Crystal & Symmetry & Case & experimental value & Theory & Remark & Result \\
\hline
Cd1 F6 Pb1 & R$\bar{3}$ & +3% (0001) biaxial strain, out-of-plane dimension fixed & - & HSE06 & doubtful: it relaxed to a cell whose proportions differ from the given one's by over 8% & theoretical min. direct gap 4.091 eV; strain-induced change in total energy 1.664 meV per atom; average of the two in-plane principal stresses (tension taken as positive) 0.489 GPa \\
ordered Hg$_{0.2}$Zn$_{0.8}$Te & P3m1 & - & - & r²SCAN & - & theoretical min. direct gap 0.772 eV \\
ZnIr2S4 & Fd-3m & on the lattice of ZnIr2Se4 & - & SCAN0 & - & theoretical min. direct gap 2.977 eV \\
C40 CrSi$_{2}$ & P6$_{2}$22 & under biaxial strain of -3% in the (0001) plane & unstrained CrSi2 (P6222): smallest direct gap = 0.67 eV (optical absorption) & DD-r²SCANH & - & theoretical min. direct gap 1.221 eV \\
Al1 Ga3 O8 Zn2 & R$\bar{3}$m & under biaxial strain of -1.5% in the (0001) plane & - & HSE06 & - & theoretical min. direct gap 5.012 eV \\
ScAl3N4 & Amm2 & at 20 GPa & - & MN15-L & - & theoretical min. direct gap 3.875 eV \\
Ag2 Al1 Ga1 S1 Se3 & P1 & - & - & HSE06 & - & theoretical min. direct gap 2.038 eV; directionally averaged hole effective mass (harmonic mean) 0.452 m₀ \\
Al1 As2 In5 P4 & P3m1 & - & - & HSE06 & - & theoretical min. direct gap 1.097 eV \\
zinc-blende MgO & - & - & MgO (Fm-3m): band gap = 7.8 eV & DD-r²SCANH & - & theoretical min. direct gap 7.093 eV \\
Ba1 Na4 P2 & R$\bar{3}$m & constrained to the Na$_{4}$BaAs$_{2}$ lattice & - & GW (G0W0@HSE06) & - & theoretical min. direct gap 1.489 eV \\
YScInN3 & P3m1 & -3% biaxial strain in the (0001) plane & - & DD-RSH-CAM & - & theoretical min. direct gap 2.953 eV \\
BaLaNO & R3m & +1.5% biaxial strain in the (10-10) plane, other dimensions held & - & ωB97X & - & theoretical min. direct gap 6.788 eV \\
B3 BeS & - & -2% axial strain in the [110] direction & - & HSE12s & - & theoretical min. direct gap 6.703 eV \\
Cl2 F1 Rb1 & P4/mmm & - & - & r²SCAN & - & theoretical min. direct gap 2.793 eV \\
Ag2 Mg1 Se4 Sn1 & I$\bar{4}$2m & - & - & HSE06 & - & theoretical min. direct gap 1.061 eV \\
F6 Ga1 Nb1 & P312 & under biaxial strain of +0.8% in the (0001) plane & - & rMS-RPBEl & - & theoretical min. direct gap 4.157 eV \\